First-principles data

compound; space group; system; functional; remark; result; observed
BiSb3Te6; Cm; -; PBE+D3(BJ); -; "length of lattice vector a 7.451 Å; b 4.302 Å; cell parameter along the c axis 20.11 Å"; -
scotlandite (PbSO3); -; substitutional gallium impurity at the lead site, 1 out of 6; LDA; -; "total spin moment ms of the cell 1 μB; maximum site-projected spin moment 0.531 μB"; -
PbSnI6; R3; two-dimensional crystal, number of layers: 2; PBE+D3(BJ); -; calculated minimum vertical band gap 0.803 eV; -
InGaAlAs3; P3m1; -; r2SCAN+D3(BJ); -; "calculated largest gap near EF 0.643 eV; calculated HOMO-LUMO energy gap ΔEHL 0.643 eV"; -
TiSnSe4; C2/m; two-dimensional crystal, number of layers: 2; PBE+D3(BJ); -; work function φ 5.73 eV; -
MgCd3Zn4O8; P3m1; neutral oxygen vacancy (next to 3 Cd and 1 Zn), 32-site supercell, all Δμ = 0 relative to the elemental phases; PBEsol; -; defect formation energy 2.17 eV; -
brucite MgH2O2; P-3m1; sheet, 1 layer; PBEsol+D3; -; EA 0.48 eV; -
Hf4Nb2CN5; P3m1; -; SevenNet-l3i5 (machine-learned potential); -; "elastic stiffness c44 137.3 GPa; VRH Poisson's ratio 0.318"; -
GaAlAsSb; Cm; -; PBE; -; effective mass of electrons 0.05 m_e; -
CoFe (010); Cmmm; film thickness 10.0 Å; PBEsol; -; work function φ 5.03 eV; -
YCl; R-3m; two-dimensional crystal, number of layers: 2; r2SCAN+D3(BJ); -; density of states N(E) averaged over approximately EF ± 0.2 eV 1.801 states/eV per atom; -
GaAlN2; Pmn2_1; -; HSE06@PBE; -; calculated minimum vertical band gap 4.019 eV; -
tetradymite (Bi2Te2S); R-3m; two-dimensional crystal, number of layers: 2; optB88-vdW; -; ionization energy 5.51 eV; -
AgGaSbCl; R3m; -; rSCAN; doubtful: it includes the strain energy of another functional's geometry; formation enthalpy -0.39 eV per atom; -
cubic BaSnO3; Pm-3m; -; PBEsol; -; "Voigt–Reuss–Hill shear modulus 97.06 GPa; Hill-averaged Young's modulus 239.9 GPa; elastic stiffness c11 285.0 GPa; elastic stiffness c12 84.88 GPa; elastic stiffness c44 95.12 GPa; VRH Poisson's ratio 0.236"; shear modulus = 99.9 GPa (cubic, ceramic), Young's modulus = 244 GPa (powder, ultrasonic pulse-echo), Poisson's ratio = 0.221 (polycrystal, 95% dense, ultrasonic pulse-echo)
3R-CaSi2; R-3m; substitutional gallium impurity at the silicon site, -1.2% biaxial strain in the (0001) plane, 1/32 doping; r2SCAN; -; density of states N(E) averaged over approximately EF ± 0.4 eV 0.145 states/eV per atom; -
InGaSe2; P3m1; two-dimensional crystal, number of layers: 1; LDA; doubtful; EA 4.55 eV; -
1T-SnSe2; P-3m1; sheet, 2 layers; LAK; -; EA 5.07 eV; SnSe2 (P-3m1): electron affinity = 5.18 eV (n-type)
Cu2GaInO4; P-3m1; -; HSE03; -; "calculated largest gap near EF 1.659 eV; calculated HOMO-LUMO energy gap ΔEHL 1.659 eV"; -
Tl3AsSe3; R3m; neutral selenium vacancy, 28-site supercell, all Δμ = 0 relative to the elemental phases; PBE; -; defect formation energy 1.35 eV; -
PtSn4; Ccce; -; PW91; -; density of states N(E) averaged over approximately EF ± 0.2 eV 0.331 states/eV per atom; -
4H diamond (C); -; (0001) surface, hydrogen-terminated film, 8.3 Å thick; PW91; -; EA 0.99 eV; -
ZnAgZr4; Cmmm; -; r2SCAN; -; density of states N(E) averaged over approximately EF ± 0.4 eV 0.817 states/eV per atom; -
Ti7C2N5; C2/m; (001) surface, 13.2 Å film; RPBE; -; surface energy σ 2.02 J/m^2; -